crystal & symmetry & system & functional & remark & maximum zone-center phonon frequency (no LO-TO splitting) [cm-1] & experimental value \\
\hline
Sc$_2$SiGeSe$_6$ & R3 & ε$_{biax}$ = -1.5% in the (0001) plane & HSE06+D3(BJ) & without LO-TO splitting & 483 & - \\
InScS$_2$ & P6$_3$/mmc & ε$_{biax}$ = -3% in the (0001) plane & PBEsol+D3(BJ)-ATM & without LO-TO splitting & 395 & - \\
alpha-Bi & - & ε$_{biax}$ = +1.6% in the (11$\bar{2}$0) plane & r²SCAN & without LO-TO splitting & 115 & unstrained Bi (rhombohedral, R-3m): highest zone-centre phonon 100 cm⁻¹ (inelastic neutron scattering) \\
YInO$_2$ & P6$_3$/mmc & in the InBiO$_2$ lattice & GGA-PBEsol & without LO-TO splitting & 472 & - \\
SnGe & P$\bar{6}$m2 & - & GGA-PBEsol & without LO-TO splitting & 247 & - \\
SnInAlSrO$_6$ & R3 & ε$_{biax}$ = +1% in the (11$\bar{2}$0) plane & r²SCAN & without LO-TO splitting & 596 & - \\
Bi3S3O2 & I4/mmm & +1.5% uniaxial strain along [100] & rVV10 & without LO-TO splitting & 488 & - \\
MoSe2 & R-3m & - & rVV10 & without LO-TO splitting & 280 & MoSe2 (bilayer, P63/mmc): highest zone-centre phonon 354 cm⁻¹ (few layers, 2 layers, 4 K, near-resonant Raman) \\